Compound & Symmetry & Theory & Result & measured \\
\hline
Ga$_{2}$Al$_{5}$IrO$_{12}$ & No. 2 & hybrid DFT (HSE06) & formation energy -2.51 eV per atom & - \\
MgTe & Fm-3m & r2SCAN+rVV10 & volume 26.1 Å³ per atom & MgTe (P63mc): volume 33.00 Å³/atom (diffraction) \\